LiFeAs (space group P4/nmm), (100) surface, 3.8 Å film; PBE; surface energy σ 1.0 J/m2
chalcopyrite CuInSe2 (110) (space group I-42d, no. 122), 4.2 Å film; PBE; IP 5.3 eV [measured: CuInSe2 (I-42d): ionisation energy 5.65 eV (single crystal, (011) face, photoelectron spectroscopy)]
InGaAsSb (space group Pm), neutral Ga-on-In antisite (site 2 of 2), 32-atom cell, from the pure elements; MS2 (remark: doubtful: it includes the strain energy of another functional's geometry); E_f 0.0 eV
low quartz (SiO2), (0001) face, 12.7 Å film; r2SCAN; IP 8.7 eV [measured: SiO2 (amorphous): ionisation energy 9.4 eV]
GaAlSb2 (space group Pm), neutral Sb-on-Ga antisite (site 2 of 3), 24-atom cell, from the pure elements; PBEsol (remark: doubtful); E_f 1.6 eV
SiC2 (space group P-3m1); PBE (remark: doubtful: the gap is so narrow that the bands may be crossed or inverted); calculated band gap 0.1 eV
B3AlP4 (space group P-4m2), neutral P-on-B antisite (site 2 of 2), 32-atom cell, from the pure elements; SevenNet-l3i5 (machine-learned potential); E_f 0.9 eV
WSiC2 (space group P3m1, no. 156), Sb atom occupying a W lattice site (Sb_W) (site 1 of 2), 1 in 8; PBEsol; unit cell dimension a 3.112 Å; cell length c 11.11 Å; ⟨d⟩ from the doped site to its 4 NNs 2.222 Å; per-atom volume change ΔV/V0 1.655 %